{"compound": "KMoCl3", "space_group": "C2/m", "method": "r2SCAN+U+rVV10", "volumetric mass density [g/cm³]": 2.95, "decomposition energy (negative if stable) [meV per atom]": 147}
{"compound": "tetragonal CuCa3O2F4", "space_group": "No. 123", "method": "r2SCAN linear response, Monte Carlo", "Néel point calculated by the linear-response method [K]": 170}
{"compound": "monoclinic TlSbP2Se6", "space_group": "No. 4", "method": "r2SCAN+rVV10", "volumetric mass density [g/cm³]": 5.29, "decomposition energy (negative if stable) [meV per atom]": -18, "E_coh [eV per atom]": 3.11}
{"compound": "orthorhombic zinc manganese fluoride (ZnMnF4)", "space_group": "No. 65", "method": "r2SCAN+U", "maximum on-site magnetic moment [μB]": 4.27, "net magnetization [T]": 0.00, "magnetic energy difference ΔE = E_other − E_FM (lowest-energy other order) [meV per magnetic atom]": -1}
{"compound": "triclinic Ga2Si4O11", "space_group": "No. 2", "method": "r2SCAN+rVV10", "heat of formation [eV per atom]": -2.70}
{"compound": "tetragonal intermetallic SrNiSn3", "space_group": "No. 107", "measured": "volume 24.44 Å³/atom (diffraction)", "method": "GGA-PBE", "cell volume per atom [Å3/atom]": 25.2}
{"compound": "monoclinic Ni2Li2TeO6", "space_group": "No. 12", "method": "r2SCAN+U", "magnetic energy difference ΔE = E_other − E_FM (lowest-energy other order) [meV per magnetic atom]": -4.9}
{"compound": "orthorhombic PdK3P2I", "space_group": "No. 63", "method": "r2SCAN+rVV10", "volumetric mass density [g/cm³]": 3.28, "decomposition energy (negative if stable) [meV per atom]": 30, "E_coh [eV per atom]": 3.15}
{"compound": "hexagonal scandium nickel hydride (ScNi2H6)", "space_group": "No. 193", "system": "ISPIN = 1", "method": "r²SCAN", "volumetric mass density [g/cm³]": 4.49, "E_coh [eV per atom]": 3.34, "DOS at the Fermi level [per eV per atom]": 0.092}
{"compound": "triclinic copper palladium fluoride (CuPdF6)", "space_group": "No. 2", "method": "r²SCAN", "cell volume per atom [Å3/atom]": 11.9}
{"compound": "orthorhombic RuAsP", "space_group": "No. 31", "method": "r²SCAN", "heat of formation [eV per atom]": -0.56}
{"compound": "Li5Te2I", "space_group": "P3m1", "method": "HSEsol", "calculated E_gap [eV]": 3.19}
{"compound": "Co5Be4As", "space_group": "R-3m", "method": "r²SCAN", "heat of formation [eV per atom]": -0.19}
{"compound": "Cs3Fe4(PO4)4", "space_group": "P-4", "method": "r²SCAN", "calculated E_gap [eV]": 0.00}
{"compound": "monoclinic Mn4Br7Cl3", "space_group": "No. 8", "method": "r2SCAN+rVV10", "total magnetic moment per atom [μB per atom]": 1.29}
{"compound": "orthorhombic TaO2I", "space_group": "No. 63", "method": "HSE", "calculated E_gap [eV]": 1.53}